| Formula | Symmetry | System | Method | Remark | Result | experiment |
|---|---|---|---|---|---|---|
| BaPt2As | I-42d | -3% uniaxial strain along [110], other dimensions held | HSE06 | - | density of states within about 0.2 eV of the Fermi level 0.189 states/eV per atom; uniaxial stress, positive in tension -2.579 GPa | - |
| CsGeO6I | P312 | - | PBEsol | - | static permittivity 7.8 | - |
| tungsten diboride (WB2) | R-3m | - | PBEsol | - | volume 9.5 Å³/atom | WB2 (P6/mmm): volume = 8.03 Å³/atom (diffraction) |
| CuSc2ZrO | P4/mmm | - | HISS | - | lowest optical phonon at the zone centre (negative if imaginary) 114.2 cm⁻¹ | - |
| Ta3Te | Pm-3n | - | SevenNet-l3i5 (machine-learned potential) | without LO-TO splitting | top optical phonon 196 cm-1 | - |
| Mg5Y | Cmmm | +3.6% shear strain between [001] and [100] | HSE06 | - | lowest optical phonon at the zone centre (negative if imaginary) 135.0 cm⁻¹ | - |
| Ta2W4Mo | R-3m | - | rVV10 | - | energy of formation -0.11 eV/atom | - |
| ordered RbSbS0.5Te1.5 | P1 | - | AM05 | - | mean electron mass 0.82 m_e | - |
| CaPbHf2O6 | Imm2 | +3% biaxial strain in the (100) plane, other dimensions held | r2SCAN | without LO-TO splitting | top optical phonon 751 cm-1 | - |
| BaLiIn3 | I-4m2 | - | r2SCAN | - | elastic constant C33 64.47 GPa; elastic constant C44 26.55 GPa; Poisson's ratio (Hill average) 0.216; longitudinal speed of sound in a polycrystal 3.487 km/s; transverse speed of sound in a polycrystal 2.099 km/s; elastic Debye temperature 225.1 K | - |
| ordered Ga0.25Al0.75As0.75Sb0.25 | P3m1 | -1.2% biaxial strain in the (0001) plane | B1WC | - | calculated smallest direct gap 1.043 eV; energy relative to the unstrained cell 3.694 meV/atom; mean in-plane stress, positive in tension -1.978 GPa | - |
| BaPdAsO6 | P312 | - | rMS-RPBEl | - | calculated band gap 0.00 eV | - |
| Cs2PbClI3Br2 | Fmm2 | - | r2SCAN | - | volume 42.1 Å³/atom | - |
| InGaNAs | Pmc2_1 | - | PET-OMat-S (machine-learned potential) | - | energy of formation -0.14 eV/atom | - |
| TaZnGaAl | I-4m2 | - | HISS | - | calculated band gap 0.00 eV | - |
| ReNi8 | I4/mmm | - | PBEsol | - | energy of formation -0.03 eV/atom | - |
| magnesium metavanadate (MgV2O6) | C2/m | +1.6% biaxial strain in the (001) plane | r2SCAN | - | long-wavelength refractive index (mean over directions) 1.960 | - |
| SnIn4S7 | P-3m1 | - | r2SCAN+rVV10 | - | density 4.893 g/cm³; mean distance to the nearest neighbour 2.626 Å; lattice constant a 3.839 Å; lattice constant c 21.34 Å; mean distance from the S site to its first shell of neighbours 2.710 Å | - |
| Ti2Ge | I4/mcm | - | PBEsol | - | energy of formation -0.63 eV/atom | - |
| CuInSn | P2_1/m | - | HSEsol | - | calculated band gap 0.00 eV | - |
| PbBrI | P21/m | +2% biaxial strain in the (100) plane, other dimensions held | r2SCAN+rVV10 | - | calculated smallest direct gap 2.834 eV | - |
| Sr2ScNbO6 | C2/m | +1.2% shear strain between [001] and [010] | PBEsol | - | lowest optical phonon at the zone centre (negative if imaginary) 66.36 cm⁻¹; mean electronic relative permittivity 4.979; long-wavelength refractive index (mean over directions) 2.231 | - |
| K2FeGeTe4 | I-42m | +1% uniaxial strain along [001] | r2SCAN | - | mean transverse strain -0.194 % | - |
| BaZnGa3 | I-4m2 | - | optB86b-vdW | - | energy of formation -0.45 eV/atom | - |
| Pt3In4 | R-3m | - | r2SCAN | - | density 12.70 g/cm³; mean distance to the nearest neighbour 2.754 Å; lattice constant a 4.591 Å; lattice constant c 22.45 Å; mean distance from the Pt site to its first shell of neighbours 2.969 Å | - |
| RhIn2 | Cmc2_1 | - | PBEsol | - | density of states within about 0.2 eV of the Fermi level 0.424 states/eV per atom; shear modulus (Hill average) 32.15 GPa; Young's modulus (Hill average) 86.68 GPa; Poisson's ratio (Hill average) 0.348; longitudinal speed of sound in a polycrystal 4.035 km/s; transverse speed of sound in a polycrystal 1.948 km/s | - |
| ordered La3Sn0.5Si0.5C | Fm-3m | - | LAK | - | energy of formation -0.47 eV/atom | - |
| ZrV2O4 | Imma | on the lattice of TiV2O4 | optPBE-vdW | - | net moment 0.00 μB/atom | - |
| SnGe7C4 | P3m1 | -0.5% uniaxial strain along [11-20] | HSE06 | - | calculated band gap 0.00 eV | - |
| B20 RuGe | P2_13 | +2% uniaxial strain along [111] | GW (G0W0@HSE06) | doubtful | calculated band gap 0.51 eV | unstrained RuGe (B20 cubic, P213): band gap = 0.15 eV (ceramic, electrical resistivity) |
| tellurium dioxide (TeO2) | Pmc2_1 | - | HSE06+D3 | - | calculated band gap 4.39 eV | TeO2 (amorphous): optical gap = 3.37 eV |
| Ag5Al | P4/mmm | - | WC | - | calculated band gap 0.00 eV | - |